Calculated properties

TiCoGe (space group P-62m) / PET-OMat-S (machine-learned potential) / average volume per atom 14 Å³/atom
ordered Zr₀.₅Ti₀.₅B₂ (space group P6/mmm), (2+2) SL / hybrid DFT (HSE06) / average volume per atom 9 Å³/atom
LaCo₂As₂ (space group Fmmm) / hybrid DFT (HSE06) (remark: doubtful) / average volume per atom 19 Å³/atom; vs expt.: LaCo2As2 (I4/mmm): volume = 17.21 Å³/atom (298 K, diffraction)
NiAu₂ (space group I4/mmm) / hybrid DFT (HSE06) / average volume per atom 15 Å³/atom
ordered W₀.₂₅Mo₀.₇₅Ru (space group P-6m2) / OFR2 / average volume per atom 14 Å³/atom
TiNb₂B₄ (space group Immm) / LAK / average volume per atom 10 Å³/atom
Ti₄Pd (space group I4/mmm) / PET-MAD-S 1.6 (machine-learned potential) / average volume per atom 17 Å³/atom
La2RuPd (space group Fm-3m) / DFT (PBEsol) / average volume per atom 22 Å³/atom
Fr₂MoOI₅ (space group I4mm), uniaxially strained by -3% along [110] / DFT (PBEsol) (remark: not the ground state) / average volume per atom 41 Å³/atom
TiMo (space group Fd-3m) / hybrid DFT (HSE06) / average volume per atom 16 Å³/atom
Ta2Ti4CN2 (space group C2) / r²SCAN+SOC / average volume per atom 13 Å³/atom
Na2PtS2 (space group Cmc21) / r²SCAN+SOC / average volume per atom 20 Å³/atom